DFT results

Compound  Symmetry  System  Functional  Result  experiment
BaCaO₂  Pnma  -  r2SCAN+rVV10  density 5.00 g/cm^3; energy above the lowest-energy combination of other phases 59 meV atom⁻¹; E_coh 5.53 eV per atom  -
CuSc₃O₆  P1̄  -  DFT (r2SCAN)  formation enthalpy -2.97 eV per atom  -
Rb₂BaCa₂ThO₆  C2/m  -  r2SCAN+U ΔSCF, scaled to measurement  estimated lowest 4f→5d absorption energy of Ce³⁺ 2.17 eV  -
VPd₂  Immm  -  DFT (r2SCAN)  average volume per atom 14.5 Å^3/atom  volume 14.18 Å³/atom (diffraction)
NaLu₂Se₃  P6₃/mmc  -  DFT (r2SCAN)  total magnetic moment per atom 0.00 μB/atom  -
CrW₂O₉  P1̄  -  r2SCAN+rVV10  total magnetic moment per atom 0.00 μB/atom  -
Ba₆Ca₂As₂Te₅  R3̄m  -  hybrid DFT (HSE06)  calculated minimum vertical gap between the valence and conduction bands 2.29 eV; calculated electronic band gap Eg with SOC included 1.98 eV  -
KLaTi₃Bi₃Sb₂  C2/m  -  r2SCAN+rVV10, with faces that a learned potential relaxed and DFT didn't  nanoparticle formation energy ΔEf at a size of 5 nm, using slab models relaxed only with a machine-learned interatomic potential -0.539 eV per atom  -
CsCdZn₃Ga₃Al₂Te₃Se₉  P1  -  r2SCAN+rVV10  shear modulus of elasticity 20 GPa; Young's modulus (Y) 52 GPa  -
Ti₄Al₂Bi  P4/nmm  -  DFT (PBEsol)  formation enthalpy -0.31 eV per atom  -
Al₃IrTe₆  P3̄1c  -  r2SCAN+rVV10  density 4.59 g/cm^3; energy above the lowest-energy combination of other phases 150 meV atom⁻¹; E_coh 3.73 eV per atom  -
Sc₄C₂SbH₂  P6₃/mmc  -  DFT (r2SCAN)  average surface energy of the equilibrium crystal shape 0.95 J/m²; percentage area of the main crystallographic form in the equilibrium habit 50 %; flatness of the equilibrium crystal habit 1.75; elongation of the Wulff shape 1; sphericity of the equilibrium crystal shape 0.81; energy of formation for a particle 5 nanometres in size -0.686 eV per atom  -
Ni4Si  I4/m  (231) surface, no spin  DFT (r2SCAN)  work function φ 4.96 eV  -
Zn₂TaN₃  Cmc2₁  -  hybrid DFT (HSE06)  formation enthalpy -0.58 eV per atom  -
Zr₃Be₂Si₂Sb₂  P3̄m1  -  DFT (r2SCAN)  density 6.02 g/cm^3; energy above the lowest-energy combination of other phases 124 meV atom⁻¹; E_coh 4.96 eV per atom; N(EF) 0.27 per eV per atom  -
Zr3In  Pmma  -  DFT (r2SCAN)  shear modulus of elasticity 45 GPa; Young's modulus (Y) 117 GPa  -
La₆GaTe₅  P3̄m1  -  rev-vdW-DF2  formation enthalpy -1.41 eV per atom  -
Cu₂SiS₃  Imm2  spin polarisation off  DFT (r2SCAN)  formation enthalpy -0.54 eV per atom  -
RbNaY₂O₄  P6̄m2  -  DFT (r2SCAN)  formation enthalpy -2.98 eV per atom  -
SnSiO₃  P2/c  -  DFT (PBEsol)  shear modulus of elasticity 31 GPa; Young's modulus (Y) 74 GPa  -
K₂PtC₂  P3̄m1  -  the study of doping limits (r2SCAN, against HSE06's band edges)  p-type doping limit relative to the valence band maximum 0.50 eV; n-type Fermi-level pinning position below the conduction band edge -1.06 eV  -
Pt₃AgSn₄(112̄0)  P6₃/mmc  -  DFT (r2SCAN)  γ_surf 1.02 J/m²  -
CuGe₂N₃  Cmc2₁  -  DFT (r2SCAN)  bulk modulus 172 GPa  -
NiZnSi(210)  F4̄3m  spin polarisation off  DFT (r2SCAN)  γ_surf 1.29 J/m²  -